{"compound": "4H-carborundum", "space_group": "P63mc", "system": "started as P63mc", "method": "PET-OMAD-S (machine-learned potential)", "relative energy E_rel (reference: R3m structure) [meV atom⁻¹]": 0.53}
{"compound": "InGa3AlP5", "space_group": "R3m", "system": "+2.25% biaxial strain in the (0001) plane", "method": "r2SCAN", "calculated minimum vertical band gap [eV]": 1.367}
{"compound": "WMoN2", "space_group": "P63/mmc", "system": "+1.5% biaxial strain in the (0001) plane", "method": "rSCAN", "D(E) averaged from about 0.2 eV below to about 0.2 eV above EF [states/eV per atom]": 0.344}
{"compound": "TiV2NbO8", "space_group": "C2/m", "system": "-1% biaxial strain in the (010) plane", "method": "PBE", "lattice constant a [Å]": 9.249, "lattice parameter b [Å]": 5.958, "length of lattice vector c [Å]": 4.626, "density [g/cm^3]": 4.829, "mean nearest-neighbour distance [Å]": 1.962, "shortest V nearest-neighbour distance [Å]": 1.953}
{"compound": "LaTa3O9", "space_group": "C2/m", "system": "+2% uniaxial strain along [010], other dimensions held", "method": "PBEsol", "remark": "doubtful", "conduction-band effective mass [m_0]": 0.47}
{"compound": "MnS2 (manganese disulphide)", "space_group": "Pa-3", "method": "PBEsol", "volume per atom [Å³/atom]": 13.5}
{"compound": "CuZnO2", "space_group": "F-43m", "method": "r2SCAN", "D(E) averaged from about 0.4 eV below to about 0.4 eV above EF [states/eV per atom]": 0.679}
{"compound": "Ge7Si", "space_group": "P3m1", "system": "+1% biaxial strain in the (0001) plane", "method": "Tersoff (force field)", "E_strained − E_unstrained [meV atom⁻¹]": 2.598, "average in-plane normal stress (+ tensile, − compressive) [GPa]": 1.827}
{"compound": "cubic lead zirconium oxide", "space_group": "Pm-3m", "system": "on the lattice of BaZrO3", "method": "PBEsol", "remark": "without LO-TO splitting", "highest-frequency Γ mode without LO–TO splitting [cm⁻¹]": 508}
{"compound": "ZnCdGeSiO6", "space_group": "R3", "method": "r2SCAN+rVV10", "remark": "doubtful", "hole effective mass mh* harmonically averaged over directions [m_0]": 2.317}
{"compound": "Ba2ZrTiO6", "space_group": "Pmm2", "method": "LDA", "remark": "doubtful: it includes the strain energy of another functional's geometry", "formation enthalpy [eV/atom]": -3.71}
{"compound": "C3Si2", "space_group": "R3m", "system": "+0.5% biaxial strain in the (0001) plane", "method": "GFN1-xTB (tight binding)", "conduction-band effective mass [m_0]": 0.62}
{"compound": "2H-silver aluminum oxide", "system": "+1% biaxial strain in the (0001) plane", "method": "PBEsol", "lattice constant a [Å]": 2.911, "length of lattice vector c [Å]": 12.14, "density [g/cm^3]": 6.218, "mean nearest-neighbour distance [Å]": 1.969, "shortest Ag nearest-neighbour distance [Å]": 2.087, "distance from Ag to its farthest first-shell neighbor [Å]": 2.087, "measured": "unstrained AgAlO2 (P63/mmc): a = 2.896, c = 12.219 Å (structure determination)"}
{"compound": "rock salt tantalum monocarbide", "system": "at 5 GPa", "method": "PBEsol", "D(E) averaged from about 0.2 eV below to about 0.2 eV above EF [states/eV per atom]": 0.309, "mean Fermi speed [10⁵ m/s]": 9.718, "orientationally averaged unscreened plasma frequency [eV]": 8.368, "bulk resistivity × MFP, directional mean [10⁻¹⁶ Ω m²]": 6.905, "measured": "TaC (Fm-3m) at ambient pressure: plasma energy 7.9 eV (fit to optical phase data)"}
{"compound": "TiZr2HfSi4", "space_group": "Pmm2", "method": "PBE", "density [g/cm^3]": 6.231, "mean nearest-neighbour distance [Å]": 2.678, "lattice constant a [Å]": 3.812, "lattice parameter b [Å]": 7.565, "length of lattice vector c [Å]": 4.817, "average of the 12 shortest interatomic distances from the Hf site [Å]": 2.928}
{"compound": "WC-type molybdenum monophosphide", "system": "+1.2% biaxial strain in the (0001) plane", "method": "SevenNet-l3i5 (machine-learned potential)", "volume per atom [Å³/atom]": 14.8, "measured": "unstrained MoP (P-6m2): volume 14.35 Å³/atom (diffraction)"}
{"compound": "L12 MnPt3", "space_group": "Pm-3m", "method": "PBE", "magnetic moment [μB/atom]": 1.09, "measured": "saturation moment per atom 1.01 μB"}
{"compound": "Cs2LiGaH4F2", "space_group": "C2/m", "system": "+1% uniaxial strain along [001]", "method": "LDA", "E_strained − E_unstrained [meV atom⁻¹]": 0.324, "tension-positive uniaxial stress [GPa]": 0.699}
{"compound": "Ti4AlC3", "space_group": "P63/mmc", "method": "PBE", "formation enthalpy [eV/atom]": -0.84}
{"compound": "Ta2GeSi3", "space_group": "Amm2", "method": "PBE", "formation enthalpy [eV/atom]": -0.34}
{"compound": "HfTaC2", "space_group": "P4/mmm", "method": "MACE-MPA-0 (machine-learned potential)", "Hill-averaged shear modulus GH [GPa]": 230.5, "E_Hill [GPa]": 560.5, "elastic modulus C11 [GPa]": 633.8, "elastic modulus C12 [GPa]": 214.1, "elastic modulus C13 [GPa]": 145.6, "elastic modulus C33 [GPa]": 679.3, "measured": "HfTaC2 (alloy, Fm-3m): Young's modulus 549 GPa (95.7% dense)"}
{"compound": "LiCuInS3", "space_group": "Imm2", "method": "PET-MAD-S 1.6 (machine-learned potential)", "volume per atom [Å³/atom]": 18.8}
{"compound": "Ga2PAs", "space_group": "Pm", "method": "LDA", "lattice constant a [Å]": 6.736, "lattice parameter b [Å]": 3.892, "length of lattice vector c [Å]": 9.530, "density [g/cm^3]": 4.892, "mean nearest-neighbour distance [Å]": 2.364, "conventional unit-cell parameter β [deg]": 90.02}
{"compound": "MgCdZn2Te4", "space_group": "Cm", "system": "+1.5% biaxial strain in the (001) plane, other dimensions held", "method": "HSE06@PBE", "calculated bandgap energy [eV]": 1.88}
{"compound": "ZrPtS4", "space_group": "C2/m", "system": "+1.6% uniaxial strain along [001]", "method": "optB88-vdW", "calculated minimum vertical band gap [eV]": 0.690}
{"compound": "AlSb", "space_group": "F-43m", "method": "PBEsol", "volume per atom [Å³/atom]": 29.3, "measured": "volume 28.86 Å³/atom (diffraction)"}
{"compound": "CrBiMoSb3", "space_group": "Pm", "system": "+1.2% uniaxial strain along [100]", "method": "PW91", "D(E) averaged from about 0.2 eV below to about 0.2 eV above EF [states/eV per atom]": 0.428, "near-EF spin polarization [%]": -27.69, "largest local magnetic moment (spin contribution) [μ_B]": 3.577}
{"compound": "WMoSe4", "space_group": "P-6m2", "system": "+2% biaxial strain in the (0001) plane, other dimensions held", "method": "GW (G0W0@PBE)", "calculated bandgap energy [eV]": 1.19, "measured": "Mo0.5W0.5Se2 (monolayer, P63/mmc): optical gap 1.57 eV (monolayer, 300 K, photoluminescence)"}
{"compound": "PbGeO3 (lead metagermanate)", "space_group": "Pm-3m", "system": "-1% uniaxial strain along [001]", "method": "SCAN", "E_strained − E_unstrained [meV atom⁻¹]": 0.937, "tension-positive uniaxial stress [GPa]": -2.514}
{"compound": "Ti2Ag", "space_group": "I4/mmm", "system": "+1% biaxial strain in the (001) plane", "method": "PET-OMat-S (machine-learned potential)", "E_strained − E_unstrained [meV atom⁻¹]": 1.203, "average in-plane normal stress (+ tensile, − compressive) [GPa]": 1.011}
{"compound": "Hf2ZrSe3Te3", "space_group": "P3m1", "system": "+0.5% biaxial strain in the (0001) plane", "method": "PBE+D3(BJ)", "volume per atom [Å³/atom]": 26.8}
{"compound": "orthorhombic molybdenum hemicarbide", "system": "+1% biaxial strain in the (001) plane", "method": "PBE", "D(E) averaged from about 0.4 eV below to about 0.4 eV above EF [states/eV per atom]": 0.591, "E_strained − E_unstrained [meV atom⁻¹]": 3.763, "average in-plane normal stress (+ tensile, − compressive) [GPa]": 5.004}